DFT results

| compound | space group | method | average volume per atom [Å3/atom] | lab value |
|---|---|---|---|---|
| cubic Cu3Se2S2 | #199 | r2SCAN | 21.1 | - |
| orthorhombic Rb10Cu2Cd3Sn3Sb2 | #63 | r2SCAN | 39.7 | - |
| tetragonal BaTe3 (barium tritelluride) | #113 | r2SCANh | 36.2 | - |
| YbMo6S8 | R-3 | r2SCAN | 18.4 | volume 18.36 Å³/atom (diffraction) |
| trigonal Hf4Al3SiC7 | #156 | r2SCAN | 11.8 | - |
| rhombohedral YBi3Mn4O14 | #155 | r2SCAN+U | 11.8 | - |
| CaHfO3 | R3c | HSE06 | 13.0 | - |
| tetragonal Mo4TcGeB2 | #140 | r2SCAN | 12.7 | - |
| BePdSe2 | P-4m2 | r2SCAN | 19.5 | - |
| monoclinic Cs2AuPO4 | #9 | r2SCAN | 23.1 | - |
| wurtzite-kesterite Ag2ZnSiS4 | - | r2SCAN | 20.9 | - |
| monoclinic DySb3Se6 | #11 | r2SCAN+rVV10 | 26.9 | - |